compound & symmetry & system & functional & remark & result & expt. \\
\hline
RhNiAl$_{2}$ & P4/mmm & neutral Ni-on-Rh antisite defect (Ni$_{\mathrm{Rh}}$), 32-atom host supercell & DFT (PBE) & - & near-Fermi-level density of states (DOS, window half-width ≈ 0.4 eV) 0.438 states/eV per atom & - \\
CuAl & - & (110)-oriented film, approximately 10 Å thick, with Sn on the outermost Al sites & PBE+D3 & - & computed bandgap 0.00 eV & - \\
BaTiO$_{3}$ & Pm$\bar{3}$m & - & SevenNet-0 (machine-learned potential) & - & atomic volume 13.1 Å3/atom & volume 12.87 Å³/atom (diffraction) \\
ordered Ga$_{0.5}$Al$_{0.5}$P$_{0.5}$Sb$_{0.5}$ & P3m1 & - & PET-OMAD-S (machine-learned potential) & without LO-TO splitting & highest phonon wavenumber at q = 0 (without LO–TO splitting) 402 1/cm & - \\
AgAlSeS & I2$_{1}$2$_{1}$2$_{1}$ & - & WC & doubtful & hole conductivity effective mass (directional harmonic mean) 0.514 m_0 & - \\
vacancy-ordered double perovskite Cs$_{2}$SnI$_{6}$(111) & - & 7.0 Å slab & DFT-LDA & - & CBM depth below vacuum 5.56 eV & - \\
Ga$_{3}$AlN$_{3}$As & P3m1 & - & DFT-LDA & - & near-Fermi-level density of states (DOS, window half-width ≈ 0.4 eV) 0.146 states/eV per atom & - \\
PdNb$_{2}$S$_{6}$ & C2/m & - & rev-vdW-DF2 & - & atomic volume 19.3 Å3/atom & - \\